Calculated properties

W₂Mo₂RuRhCo₁₀ (No. 44) by PBEsol+DMFT → calculated band gap 0.00 eV
Ir3PtGa4 (P4/mmm), (110) surface, 10.3 Å film by vdW-DF3-opt2 → work function 5.15 eV
WMoSe₂Te₂ (No. 12), atomically thin sheet, 1-layer slab by TASK (remark: doubtful) → electron affinity 3.86 eV
V7W2Mo2 (C2/m) by r²SCAN → formation energy -0.08 eV per atom
MnFe₃Ni (No. 107) by r²SCAN → volume 12.1 Å³ per atom
Ga3Al2As2Sb3 (I-4m2) by PBEsol+D3(BJ) → calculated smallest direct gap 0.262 eV
(001) SrSeO₄ surface (No. 14), 6.9 Å thin film by HSE → mean distance to the nearest neighbour 1.780 Å, distance between the film's outermost nuclei 6.514 Å, shortest distance between two atoms 1.612 Å
ilmenite-type MgGeO₃ (No. 148), P_Ge, 1/14 substitution by r2SCAN+rVV10 → calculated widest gap near the Fermi level 4.737 eV, calculated gap between filled and empty levels 0.000 eV [lab value: undoped MgGeO3 (Pbca): optical gap 5.68 eV (polycrystal, 295 K, diffuse reflectance)]
NbSn5 (Pmma), neutral Sn vacancy (8-fold site), 24-atom cell, Sn-rich by MACE-MPA-0 (machine-learned potential) (remark: doubtful: it relaxed to a cell whose proportions differ from the given one's by over 8%) → formation energy 0.90 eV
Al₄Hf₂ZrC₆ (No. 166), Sn_Al (site 1 of 2), 1/16 substitution by r²SCAN → density of states within about 0.4 eV of the Fermi level 0.113 states/eV per atom
ZrRh (No. 63) by BLYP → formation energy -0.90 eV per atom
GeSe, Al substituting for Ge in a sheet, 6.25% Al by GGA-PBEsol (remark: doubtful) → electron affinity 3.84 eV